| Compound | Space group | System | Method | Result | measured |
|---|---|---|---|---|---|
| Rh3Co7 | Amm2 | (110) surface, 7.8 Å film | WC | DOS near EF (about ±0.2 eV) 1.242 states/eV per atom; near-EF spin polarization -36.70 %; highest spin moment of any atom 1.934 μ_B | - |
| Sr2CaAu | No. 62 | - | N12-SX | calculated energy band gap 0.00 eV | - |
| CaCu2Zn2(100) surface | No. 139 | film thickness 6.2 Å | DFT-r2SCAN | WF 3.65 eV | - |
| 1T-SnS2 | - | N at the S position, 1 out of 18 | SevenNet-0+D3(BJ) (machine-learned potential) | ΔE_sub 2.44 eV | - |
| ScBiSe3 | P21/m | (010) surface, 5.9 Å film | DFT-r2SCAN | surface energy 0.66 J/m2 | - |
| Na2AgP | No. 63 | Pb at the Na position, 1 out of 16 | DFT-PBEsol | calculated largest spacing between adjacent energy levels near the Fermi level 0.311 eV; calculated energy gap between occupied and unoccupied states 0.000 eV | - |
| CoTe | No. 129 | 2D sheet, layer number N = 1 | DFT-r2SCAN | calculated energy band gap 0.00 eV | - |
| AgTaS3 | No. 63 | - | MACE-MPA-0 (machine-learned potential) | average volume per atom 18.9 Å³ per atom | volume = 18.39 Å³/atom (diffraction) |